First-principles data

At the PET-MAD-S 1.6 (machine-learned potential) level, TiZrBa2O6 (P4mm) (uniaxial [100] strain of +1%) shows an atomic volume of 14 Å³ per atom. At the LDA level, rock-salt sodium bromide shows an elastic stiffness coefficient c44 of 10.05 GPa, a Poisson's ratio (Voigt–Reuss–Hill average) of 0.274, a longitudinal sound velocity vl (polycrystalline) of 3.599 km s⁻¹, a transverse sound velocity vt of the polycrystalline aggregate of 2.009 km s⁻¹ and a θD from the mean sound velocity of 229.9 K. Experiment gives it a C44 of 9.9 GPa (295 K), a Poisson's ratio of 0.26 (cubic, polycrystal, 293 K), a longitudinal speed of sound of 3.28 km/s (at 298 K), a transverse speed of sound of 1.912 km/s (NaCl structure, polycrystal, derived from elastic constants and density, VRH average) and a Debye temperature of 225 K (measured at about half the Debye temperature). According to PBEsol, SnAu2Ag (F-43m) has a crystal density of 13.93 g cm⁻³, an average distance from each atom to its closest neighbor of 2.885 Å, a length of lattice vector a of 6.664 Å and an average distance from the Au site to its 8 nearest neighbors of 2.885 Å. At the PBE+D3(BJ) level, GeSSe (P3m1) shows a bulk modulus of 40 GPa. At the PBE level, Cu2GaAlO4 (P-3m1) (remark: doubtful) shows a hole effective mass mh* harmonically averaged over directions of 2.671 m_0. At the PET-OMAD-S (machine-learned potential) level, NbAg2KS4 (I-42m) (remark: doubtful: it relaxed to a cell whose proportions differ from the given one's by over 8%) shows a G_VRH of 8.05 GPa, an E_Hill of 22.48 GPa, an elastic stiffness coefficient c11 of 66.44 GPa, an elastic stiffness coefficient c12 of 54.56 GPa, an elastic stiffness coefficient c13 of 33.08 GPa and an elastic stiffness coefficient c33 of 28.54 GPa. According to PET-OMAD-S+D3(BJ) (machine-learned potential), TiHfPbSrO6 (Pmmm) (-1.5% equibiaxial strain in (001)) has a strain energy per atom of 6.294 meV atom⁻¹ and a mean in-plane stress σ∥ (positive = tensile) of -5.466 GPa. According to PBE, cinnabar-type CdTe (P3121) has a G_VRH of 16.23 GPa, an E_Hill of 42.75 GPa, an E − EWZ of 110.4 meV atom⁻¹, a Poisson's ratio (Voigt–Reuss–Hill average) of 0.317, a longitudinal sound velocity vl (polycrystalline) of 3.115 km s⁻¹ and a transverse sound velocity vt of the polycrystalline aggregate of 1.613 km s⁻¹. In experiments on CdTe (F-43m), the shear modulus is 13.9 GPa (polycrystal) and the Poisson's ratio is 0.4. In experiments on CdTe (zincblende, F-43m), the Young's modulus is 37 GPa, the longitudinal speed of sound is 3.35 km/s and the transverse speed of sound is 1.7 km/s (300 K). According to PW91, In2YN3 (P-3m1) (constrained to the YSc2N3 lattice) has a calculated minimum direct band gap of 1.218 eV. According to PBEsol, NbTaO4 (Pmmm) (9 GPa) has a calculated band-gap energy of 0.0 eV. According to HSE06, Na3V6N11 (P4bm) (at 4 GPa) has a calculated minimum direct band gap of 2.095 eV. At the RPBE level, barium disulfide (BaS2) (C2/c) shows an atomic volume of 32 Å³ per atom. In experiments on it, the volume is 29.04 Å³/atom (diffraction). According to PBEsol, GdCoNi4 (Cmmm) (+1% uniaxial strain along [100]) has a length of lattice vector a of 4.932 Å, a unit-cell edge length b of 8.243 Å, a length of lattice vector c of 3.899 Å, a crystal density of 9.448 g cm⁻³, an average distance from each atom to its closest neighbor of 2.446 Å and a shortest Gd–neighbor distance in the first coordination shell of 2.787 Å. According to r²SCAN+rVV10, MoW2S6 (P3m1) has an E_f of -1.0 eV per atom. At the PBEsol level, Al2BiLaO6 (P-3m1) (constrained to the LaYAl2O6 lattice) shows an effective mass of electrons of 0.46 m_0. According to PBE, Cr2PAs (P-6m2) (remark: without LO-TO splitting) has a highest-frequency Γ mode without LO–TO splitting of 325 cm-1.